DFT results

Formula & Space group & System & Method & Remark & Result & measured \\
\hline
Pt₈Sn & I4/mmm & - & PBEsol & - & ΔE_f -0.17 eV per atom & - \\
Sn & Fm3̄m & - & PET-OMAD-S (machine-learned potential) & - & atomic volume 26.3 Å3/atom & Sn (I41/amd): volume 27.05 Å³/atom (diffraction) \\
ordered Mg₀.₅Cd₀.₂₅Zn₀.₂₅Te & Cm & +0.75% [010] uniaxial strain & PBEsol & - & strain energy E_s 0.221 meV per atom; uniaxial stress (tension positive) 0.294 GPa & - \\
Mg₂TiCu & I4/mmm & - & PBEsol & - & lowest zone-center optical phonon frequency (negative if imaginary) 79.37 cm⁻¹; e-ph resistivity at 300 K (I ∥ ab) 37.05 μΩ cm; phonon-limited resistivity along the c axis at 300 K 46.89 μΩ cm; total EPC strength λ 0.330; electron MFP at 300 K 6.069 nm & - \\
PbGe₄C & P3m1 & keeping the SnGe₄C lattice & LDA & - & calculated band gap 0.00 eV & - \\
Fe6IrRh2Au3 & C2/m & - & optB86b-vdW & doubtful: it includes the strain energy of another functional's geometry & ΔE_f 0.09 eV per atom & - \\
VTi₂SiC₄ & P3m1 & -0.5% [112̄0] uniaxial strain & HSE06 & - & calculated band gap 0.00 eV & - \\
Ag₃As₁₁ & Cm & +1% (001) biaxial strain & HSE06 & doubtful: a label or description may not fit the structure that was computed & avg. in-plane stress (+ = tension) 0.685 GPa & - \\
Mg2CdBN3 & P63/mmc & - & mTASK & - & average electron effective mass 0.17 m_e & - \\
B2 BaTe & - & -0.5% (001) biaxial strain & DD-RSH-CAM & - & calculated band gap 1.52 eV & - \\
In₂BaCl₂Br₂ & C2/m & - & rVV10 & - & average electron effective mass 0.51 m_e & - \\
CaCo₂Si₂ & I4/mmm & +1% [110] uniaxial strain & HSE06 & - & density of states N(E) averaged over approximately E_F ± 0.2 eV 0.221 states/eV per atom; strain energy E_s 1.198 meV per atom; uniaxial stress (tension positive) 2.574 GPa & - \\